Calculations on the (112̄0) surface of InGa₂Al₂Sb₅ (indium gallium aluminum antimonide) in R3m (6.6 Å slab) with GGA-PBEsol yield a mean nearest-neighbour (NN) spacing of 2.673 angstrom, a vertical distance between the film's topmost and bottommost nuclei of 5.232 angstrom and a minimum interatomic distance of 2.632 angstrom.
Calculations on a sheet of Mo4SeS3Te4 with HSE06@PBE yield a computed max. energy gap near EF of 1.796 eV and a computed HOMO-LUMO energy gap ΔEHL of 1.796 eV.
With SevenNet-l3i5 (machine-learned potential), we obtain for the (100) surface of TaNbO₅ (tantalum niobium oxide) in Pmn2₁ (7.7 Å slab) a surface energy σ of 0.63 J/m2.
Calculations on the (100) surface of GaAlP₂ (gallium aluminum phosphide) in P4̄m2 (13.6 Å slab) with GGA-PBE yield a VBM depth below vacuum of 5.50 eV.
With HSE, we obtain for Sc₃InN₄ (scandium indium nitride) in P4/mmm a computed max. energy gap near EF of 1.398 eV and a computed HOMO-LUMO energy gap ΔEHL of 1.398 eV.
With MACE-MPA-0 (machine-learned potential), we obtain for a neutral O vacancy (next to 3 Mg and 1 Zn) in MgCdZn2O4 in P3m1 (32-atom cell, from the pure elements) an E_f of 5.66 eV.
With GGA-PBEsol, we obtain for the intermetallic PdNi(112̄0) surface in P6̄m2 (5.3 Å slab) a density of states within about 0.2 eV of the Fermi energy of 1.706 states/eV per atom, a spin polarisation of the electronic states near the Fermi level of -75.27 % and a largest single-site spin moment (m_max) of 0.902 μB.
Experimentally, WMoS4 (alloy, P63/mmc) has a band gap of 1.4 eV (photoluminescence at ambient conditions). With GGA-PBEsol, we obtain for WMoS4 in P-6m2 a computed max. energy gap near EF of 0.881 eV and a computed HOMO-LUMO energy gap ΔEHL of 0.881 eV.